DFT results

According to r2SCAN, Y2RuCo in Fm-3m has a mean atomic volume of 19.0 Å³ per atom. At the SevenNet-l3i5 (machine-learned potential) level, HfZr2PtAuNiAl3 in Imm2 shows a mean atomic volume of 17.7 Å³ per atom. At the r2SCAN level, CoAu2CuSn4 in P3m1 shows a mean atomic volume of 20.0 Å³ per atom. At the r2SCAN level, Hg2Zn8S2Te5Se3 in C2 shows a mean atomic volume of 26.1 Å³ per atom. At the r²SCAN+SOC level, CuSnSb2 in I-42d shows a mean atomic volume of 29.5 Å³ per atom. At the PBEsol level, Nb2Ru in Fmmm shows a mean atomic volume of 16.2 Å³ per atom. According to r2SCAN, In2TeS in Ima2 has a mean atomic volume of 29.8 Å³ per atom. According to EAM (force field), Ni2AuCu in I-4m2 has a mean atomic volume of 12.6 Å³ per atom. At the N12 level, Sr6IrRhC6P4N2 in Pm shows a mean atomic volume of 21.1 Å³ per atom. According to r2SCAN, La4CoPd3Ge4N4 in I-42m has a mean atomic volume of 17.1 Å³ per atom. At the PET-MAD-S 1.6+D3(BJ) (machine-learned potential) level, Rb3TeF in Pm-3m shows a mean atomic volume of 32.6 Å³ per atom. According to PBEsol, Ir2Rh in Immm has a mean atomic volume of 13.8 Å³ per atom. According to r2SCAN, Nb3Ru4Cu in I4/mmm has a mean atomic volume of 15.0 Å³ per atom. At the HSE06 level, Rb2TeO2F4 in I4/m shows a mean atomic volume of 20.3 Å³ per atom. According to r2SCAN, M-type LuTaO4 in C2/c has a mean atomic volume of 11.9 Å³ per atom. Measurements on LuTaO4 (P2/c) find a volume of 11.92 Å³/atom (diffraction). At the r²SCAN+rVV10 level, NbNi4Al5 in P4/mmm shows a mean atomic volume of 12.6 Å³ per atom. At the PBEsol level, Ti2MoGe2Si4 in C222 shows a mean atomic volume of 14.1 Å³ per atom. At the PBEsol level, TaNb2Mo5C8 in Pm shows a mean atomic volume of 10.6 Å³ per atom. According to r2SCAN, TaPd2 in Immm has a mean atomic volume of 15.5 Å³ per atom. Experiment gives it a volume of 15.36 Å³/atom (diffraction). According to MACE-MPA-0 (machine-learned potential), Cs4TeSSe4 in Cm has a mean atomic volume of 41.9 Å³ per atom. At the r²SCAN+D3(BJ) level, BiI2Br in P1 shows a mean atomic volume of 41.2 Å³ per atom. At the PET-OMat-S (machine-learned potential) level, Zr6IrCu5 in Cmmm shows a mean atomic volume of 17.5 Å³ per atom. At the r2SCAN level, rock-salt CoO shows a mean atomic volume of 9.3 Å³ per atom. When it is measured, the volume is 9.68 Å³/atom (diffraction). At the PBEsol level, Mg4Pt2PdIn in C2/m shows a mean atomic volume of 16.6 Å³ per atom.